At the DFT (PBEsol) level, CuFeS [P4/nmm, tetragonal] (remark: doubtful; without LO-TO splitting) shows a highest phonon wavenumber at q = 0 (without LO–TO splitting) of 419 cm⁻¹.
At the DFT (PBEsol) level, BaMoF6 [R-3] (remark: without LO-TO splitting) shows a highest phonon wavenumber at q = 0 (without LO–TO splitting) of 621 cm⁻¹.
At the r2SCAN meta-GGA level, ilmenite-type GeO<sub>3</sub>Zn (+1.5% biaxial strain in the (11-20) plane) (remark: without LO-TO splitting) shows a highest phonon wavenumber at q = 0 (without LO–TO splitting) of 701 cm⁻¹.
At the DFT (PBEsol) level, AlCdSbSe [R3m, rhombohedral] (remark: without LO-TO splitting) shows a highest phonon wavenumber at q = 0 (without LO–TO splitting) of 336 cm⁻¹.
According to GAM, BaLaPd<sub>2</sub> [P4/mmm, tetragonal] (remark: without LO-TO splitting) has a highest phonon wavenumber at q = 0 (without LO–TO splitting) of 121 cm⁻¹.
At the vdW-DF3-opt1 level, alpha-O<sub>3</sub>W [P4/nmm, tetragonal] (+3% shear strain between [001] and [110]) (remark: without LO-TO splitting) shows a highest phonon wavenumber at q = 0 (without LO–TO splitting) of 1038 cm⁻¹.
According to SevenNet-l3i5 (machine-learned potential), AsGa<sub>4</sub>PSb<sub>2</sub> [R3m, rhombohedral] (remark: without LO-TO splitting) has a highest phonon wavenumber at q = 0 (without LO–TO splitting) of 323 cm⁻¹.
At the vdW-DF2 level, BiCsLi<sub>4</sub>RbSb [Pmm2, orthorhombic] (at 8 GPa) (remark: without LO-TO splitting) shows a highest phonon wavenumber at q = 0 (without LO–TO splitting) of 446 cm⁻¹.
At the DFT (PBEsol) level, AgInAt4 [I-4] (-1.6% biaxial strain in the (001) plane) (remark: without LO-TO splitting) shows a highest phonon wavenumber at q = 0 (without LO–TO splitting) of 150 cm⁻¹.
According to PET-MAD-S 1.6 (machine-learned potential), Al<sub>4</sub>As<sub>2</sub>PSb [R3m, rhombohedral] (remark: without LO-TO splitting) has a highest phonon wavenumber at q = 0 (without LO–TO splitting) of 425 cm⁻¹.
According to DFT (PBEsol), Cu<sub>2</sub>NiSc<sub>3</sub> [Cmmm, orthorhombic] (at 6 GPa) (remark: without LO-TO splitting) has a highest phonon wavenumber at q = 0 (without LO–TO splitting) of 258 cm⁻¹.
At the DFT (PBEsol) level, AlAs<sub>4</sub>BIn<sub>2</sub> [Amm2, orthorhombic] (remark: without LO-TO splitting) shows a highest phonon wavenumber at q = 0 (without LO–TO splitting) of 526 cm⁻¹.
At the DFT (PBEsol) level, GeSn [P-3m1, trigonal] (at 2 GPa) (remark: without LO-TO splitting) shows a highest phonon wavenumber at q = 0 (without LO–TO splitting) of 239 cm⁻¹.
At the r2SCAN meta-GGA level, CGe<sub>2</sub>Si<sub>5</sub> [P3m1, trigonal] (+2.25% shear strain between [11-20] and [1-100]) (remark: without LO-TO splitting) shows a highest phonon wavenumber at q = 0 (without LO–TO splitting) of 636 cm⁻¹.
According to DFT (PBEsol), wurtzite BeTe (+1.5% biaxial strain in the (11-20) plane) (remark: without LO-TO splitting) has a highest phonon wavenumber at q = 0 (without LO–TO splitting) of 493 cm⁻¹. In the lab, BeTe (F-43m) shows a highest zone-centre phonon of 461 cm⁻¹ (film, Raman scattering).
At the MACE-MPA-0 (machine-learned potential) level, HfGe3Zr4N2 [Fmmm] (remark: doubtful: it relaxed to a cell whose proportions differ from the given one's by over 8%; without LO-TO splitting) shows a highest phonon wavenumber at q = 0 (without LO–TO splitting) of 662 cm⁻¹.